TiS [P63/mmc] was studied in PBEsol, where its mass per unit volume equals 4.647 g cm⁻³, its mean NN distance equals 2.449 Å, its lattice parameter along the a axis equals 3.208 Å, its c-axis length equals 6.409 Å and its shortest interatomic distance involving Ti equals 2.449 Å. Experiment gives it a density of 4.46 g/cm³ and a = 3.3, c = 6.44 Å (NiAs type, X-ray diffraction).
VWO5 [Cc] was studied in SevenNet-l3i5 (machine-learned potential), where its volume equals 11.7 Å³ per atom.
A 2D form of indium(II) selenide was studied in r2SCAN, where its ionization energy equals 6.22 eV.
Within PBEsol, hcp cobalt metal (at 20 GPa) is found to have a volume of 9.7 Å³ per atom. Experiment gives Co (P63/mmc) at ambient pressure a volume of 11.08 Å³/atom (diffraction).
Within MACE-MPA-0 (machine-learned potential), TiW [Cmmm] (-2% biaxial strain in the (001) plane) is found to have a frequency of the lowest Γ-point optical mode (negative values denote imaginary frequencies) of 139.1 cm⁻¹.
Within r2SCAN, WMoN2 [Pmm2] (+1.5% uniaxial strain along [010]) is found to have a longest center-to-vertex distance in the W coordination polyhedron of 2.204 Å and a strain averaged over the two transverse directions of -0.406 %.
Sr4Ti2CrO10 [I4/mmm] was studied in PBE+U, where its calculated band gap on the k-point mesh, which may exceed the true gap (0 if below 0.1 eV) equals 0.56 eV.
Within PET-OMat-S (machine-learned potential), SnSi5 [P3m1] is found to have a compression modulus of 74 GPa.
W2S3Te [Imm2] (+1% uniaxial strain along [100], other dimensions held) was studied in rev-vdW-DF2 (remark: doubtful: the gap is so narrow that the bands may be inverted), where its CBM effective mass equals 0.42 m_0.
TaWO4 [Cmmm] was studied in PBEsol, where its average DOS within approximately ±0.2 eV of the Fermi level equals 0.447 states/eV per atom.
Ba4Zr3SnO12 [P4/mmm] was studied in MACE-MPA-0 (machine-learned potential), where its compression modulus equals 144 GPa.
L12 CrPt3 [Pm-3m] was studied in LDA (remark: without LO-TO splitting), where its highest-frequency Γ mode without LO–TO splitting equals 208 cm⁻¹.
Within PBE, Ge2SSe3 [C2] is found to have an ε_s of 9.9.
A 2D form of GeBiSbTe4 was studied in PBE (remark: doubtful), where its directional harmonic mean hole mass ⟨1/m_h*⟩⁻¹ equals 0.634 m_0.
PbSnO2 [P4/nmm] (-0.8% biaxial strain in the (001) plane) was studied in PBE+D3(BJ), where its frequency of the lowest Γ-point optical mode (negative values denote imaginary frequencies) equals 39.41 cm⁻¹.
A 2D form of copper(II) oxide was studied in PBEsol (remark: doubtful), where its average DOS within approximately ±0.2 eV of the Fermi level equals 0.656 states/eV per atom.
SrSc2ZrO6 [P4/mmm] was studied in PBE0, where its calculated direct gap E_g,dir equals 3.464 eV.
AuSbS2 [P3m1] (at 2 GPa) was studied in PBEsol, where its lattice parameter along the a axis equals 4.416 Å, its c-axis length equals 5.749 Å, its mass per unit volume equals 6.548 g cm⁻³, its mean NN distance equals 2.433 Å, its minimum distance from S to its nearest neighbors equals 2.433 Å and its longest center-to-vertex distance in the S coordination polyhedron equals 2.601 Å.
half-Heusler yttrium palladium bismuthide was studied in BLYP (remark: without LO-TO splitting), where its highest-frequency Γ mode without LO–TO splitting equals 140 cm⁻¹.
Zn5S3Se2 [R3m] was studied in PBE+D3, where its calculated direct gap E_g,dir equals 1.984 eV.
Si5C3Ge2 [Imm2] was studied in PET-MAD-S 1.6 (machine-learned potential), where its compression modulus equals 140 GPa.
Within PBEsol, InAlSn2O6 [R3] (-1% biaxial strain in the (0001) plane) is found to have a lattice parameter along the a axis of 5.387 Å, a c-axis length of 14.58 Å, a mass per unit volume of 6.463 g cm⁻³, a mean NN distance of 1.998 Å, a minimum distance from Sn to its nearest neighbors of 2.058 Å and a longest center-to-vertex distance in the Sn coordination polyhedron of 2.228 Å.
Within PBEsol, HfGe2Si3N8 [C2] (-3% biaxial strain in the (001) plane, other dimensions held) is found to have an E(ε) − E(0) of 29.14 meV/atom and a direction-averaged in-plane stress σ_ip (positive for tension) of -14.94 GPa.
cubic cesium lead tribromide [Pm-3m] (at 2 GPa) was studied in GW (G0W0 from LDA), where its calculated direct gap E_g,dir equals 2.364 eV.